Task: estimate the r2SCAN result for germanium replacing nitrogen (site 2 of 2) in CaSiN2 (space group Pna21) (1/16 substitution).
Answer: substitution energy E_sub 5.59 eV

Task: estimate the BEEF-vdW result for a (100)-oriented surface of Pt6Ni5Al (space group C2/m) (6.5 Å thick film).
Answer: vacuum work function 5.38 eV

Task: estimate the HSE06 result for the (10-10) surface of La6In2Sb (space group P-62m) (22.6 Å film).
Answer: calculated band gap E_g 0.00 eV

Task: estimate the SCAN0 result for indium replacing thallium in SrTl2O2 (space group R-3m) (1/14 substitution).
Answer: calculated largest energy gap near the Fermi level 2.571 eV and calculated occupied-unoccupied gap 2.571 eV

Q: What does HSE06 give for a (001)-oriented surface of Mg2Au9 (space group C2/m) (12.4 Å thick film)?
A: The density of states within about 0.2 eV of the Fermi energy is 0.253 states/eV per atom.

Q: What does N12 give for a neutral silicon-on-ruthenium antisite (12-fold site) in Zr4Ru7Si6 (space group Im-3m) (34-atom cell, chemical potentials of the pure elements) (remark: doubtful: it includes the strain energy of another functional's geometry)?
A: The formation enthalpy is -1.09 eV.

Task: estimate the vdW-DF2 result for a neutral Zn vacancy in Zn2Ga3Al6 (space group R-3m) (44-atom cell).
Answer: density of states within about 0.4 eV of the Fermi energy 0.357 states/eV per atom

Q: What does LDA give for a (100)-oriented surface of In5N2PAs2 (space group Imm2) (7.8 Å thick film) (remark: doubtful: it includes the strain energy of another functional's geometry)?
A: The specific surface energy is 0.69 J m-2.

Q: What does r²SCAN+rVV10 give for a neutral vacancy on the nitrogen sublattice (site 1 of 2) in K3CuC4N4 (space group R3c) (24-atom cell, chemical potentials of the pure elements)?
A: The formation enthalpy is 5.67 eV.

Q: What does PBEsol give for a (0001)-oriented surface of V3Se4 (space group P63/m) (6.6 Å thick film)?
A: The specific surface energy is 0.97 J m-2.

Q: What does PBEsol give for Zr6GaO (space group R-3)?
A: The density of states within about 0.4 eV of the Fermi energy is 0.902 states/eV per atom.

Task: estimate the GW (G0W0@r²SCAN) result for a neutral sulfur interstitial in LaAuS2 (space group Pc) (periodic cell with 32 atoms).
Answer: calculated largest energy gap near the Fermi level 2.752 eV and calculated occupied-unoccupied gap 2.752 eV

Q: What does MACE-MPA-0 (machine-learned potential) give for TiNb3C3 (space group R3m) (remark: doubtful: the cell is unstable against strain in DFT)?
A: The G_VRH is 48.91 GPa, the Young's modulus (Voigt–Reuss–Hill average) is 135.9 GPa, the elastic modulus C11 is 432.0 GPa, the elastic modulus C12 is 159.2 GPa, the elastic modulus C13 is 109.4 GPa and the elastic modulus C33 is 275.9 GPa.

Task: estimate the HSE06 result for Cs2K2Na4TeSe3 (space group Pm).
Answer: formation energy per atom -1.17 eV per atom

Q: What does r²SCAN+D3(BJ) give for a sheet of SnTeS4 (space group P2/m) (2 layers)?
A: The calculated minimum direct band gap is 1.241 eV.

Q: What does HSE06 give for phosphorus replacing oxygen (site 3 of 3) in Sr3MoO6 (space group P21/c) (1/24 substitution)?
A: The average distance from the dopant site to its nearest neighbor is 1.695 Å and the relative change in volume per atom is 2.338 %.

Task: estimate the HSE06 result for a (100)-oriented surface of In5P2AsSb2 (space group Imm2) (8.7 Å thick film).
Answer: calculated minimum direct band gap 1.567 eV

Q: What does TASK give for nickel replacing silver (site 2 of 2) in Ag2GaBO4 (space group I-4) (25% Ni doping)?
A: The calculated occupied-unoccupied gap is 0.098 eV.

Q: What does PBEsol give for the (101) surface of Ti2WSi2 (space group P4/mbm) (10.6 Å film)?
A: The vacuum work function is 4.03 eV.

Task: estimate the HISS+SOC result for a (001)-oriented surface of LaScO3 (space group P21/m) (6.4 Å thick film).
Answer: valence band maximum below the vacuum level 6.68 eV

Task: estimate the HSE06 result for a neutral Ga vacancy (site 1 of 3) in Ga3Al4P6As (space group Cm) (28-atom cell) (remark: doubtful: the moment doesn't fit the electron count, so bands are partly filled on this k-mesh).
Answer: calculated largest energy gap near the Fermi level 1.192 eV, calculated occupied-unoccupied gap 0.000 eV, net μ_spin per cell 2 μB and maximum site-projected spin moment 0.424 μB

Q: What does HSE06 give for silicon replacing oxygen (next to 2 Nb and 1 Sc) in wolframite-type ScNbO4 (space group P2/c) (6.25% Si doping)?
A: The a-axis lattice constant is 4.724 Å, the b lattice parameter is 5.968 Å, the lattice constant c is 5.260 Å, the ⟨d_NN⟩ (dopant site, 3-fold coordination) is 2.271 Å and the relative change in volume per atom is 6.407 %.

Q: What does HSE06 give for a (100)-oriented surface of SnGe4Si (space group I-4m2) (8.2 Å slab, dangling bonds saturated with H)?
A: The calculated minimum direct band gap is 1.511 eV and the surface formation energy with respect to the bulk and H2 molecules is 0.250 J m-2.

Task: estimate the r2SCAN result for the (100) surface of Sr2Cu2Zn (space group Immm) (4.2 Å film) (remark: doubtful).
Answer: vacuum work function 2.45 eV

Task: estimate the PBEsol result for Sr3Cu3Zn8 (space group Immm).
Answer: density of states within about 0.4 eV of the Fermi energy 0.454 states/eV per atom, G_VRH 21.93 GPa, Young's modulus (Voigt–Reuss–Hill average) 55.45 GPa and VRH Poisson's ratio 0.264

Q: What does r²SCAN+SOC give for calcium replacing magnesium (12-fold site) in SrMg6Zn4 (space group P-6m2) (1/18 substitution) (remark: doubtful: it includes the strain energy of another functional's geometry)?
A: The substitution energy E_sub is 0.12 eV.

Q: What does v2-sregTM give for a (11-20)-oriented surface of BaYPt2P2 (space group P-3m1) (10.3 Å thick film)?
A: The vacuum work function is 3.56 eV.

Experimentally, NbS3 (P-1) has a band gap of 1.0 eV (photoconduction edge).
Q: What does r²SCAN+D3(BJ) give for NbS3-I (space group P-1)?
A: The calculated largest energy gap near the Fermi level is 0.492 eV and the calculated occupied-unoccupied gap is 0.492 eV.

Task: estimate the LDA result for a (100)-oriented surface of Sc2Ni2In (space group P4/mbm) (7.1 Å thick film).
Answer: vacuum work function 3.55 eV

Q: What does rev-vdW-DF2 give for a (110)-oriented surface of MoMnFeAl (space group F-43m) (6.1 Å thick film)?
A: The vacuum work function is 4.97 eV.

Task: estimate the r2SCAN result for S substituting for Te (site 1 of 3) in Sc4SiTe3 (space group P2/c) (1 in 12).
Answer: a-axis lattice constant 7.113 Å, b lattice parameter 8.127 Å, lattice constant c 6.993 Å, ⟨d_NN⟩ (dopant site, 6-fold coordination) 2.738 Å and relative change in volume per atom -2.294 %

Task: estimate the BLYP result for a (100)-oriented surface of MgSc2Au2 (space group P4/mbm) (11.5 Å thick film) (remark: doubtful: it includes the strain energy of another functional's geometry).
Answer: specific surface energy 1.28 J m-2